We ran revPBE on normal spinel ZnFe2O4 and found that its elastic constant C33 is 198 GPa, its elastic constant C44 is 75.2 GPa and its elastic constant C66 is 75.2 GPa. As measured, ZnFe2O4 (Fd-3m) has a C44 of 75.9 GPa (single crystal, 0 K, ultrasound velocity). When Ti3SiC2 MAX phase is calculated with MS2, the elastic constant C33 is 383 GPa, the elastic constant C44 is 164 GPa and the elastic constant C66 is 150 GPa. We ran DFT-PBEsol on CsTi3Bi5 (space group P6/mmm) and found that its elastic constant C33 is 19.6 GPa, its elastic constant C44 is 10.7 GPa and its elastic constant C66 is 25.4 GPa. We ran RPBE on Li2GeO3 (space group Cmc21) and found that its elastic constant C33 is 118 GPa, its elastic constant C44 is 49.2 GPa and its elastic constant C66 is 34.7 GPa. We ran DFT-r2SCAN on Ba4Ru3O10 (space group Cmce) and found that its elastic constant C33 is 160 GPa, its elastic constant C44 is 51.4 GPa and its elastic constant C66 is 44.3 GPa. When YCu2 (space group Imma) is calculated with HSEsol, the elastic constant C33 is 129 GPa, the elastic constant C44 is 17.5 GPa and the elastic constant C66 is 4.4 GPa. When tetragonal WSi2 (space group I4/mmm) is calculated with B3LYP, the elastic constant C33 is 526 GPa, the elastic constant C44 is 197 GPa and the elastic constant C66 is 188 GPa. In experiments on it, the C33 is 552.3 GPa, the C44 is 211.6 GPa and the C66 is 217.5 GPa. We ran DFT-r2SCAN on GdB6 (space group Pm-3m) and found that its elastic constant C33 is 489 GPa, its elastic constant C44 is 55.4 GPa and its elastic constant C66 is 55.4 GPa. Measurements on it find a C44 of 42 GPa (single crystal, 200 K, ultrasonic).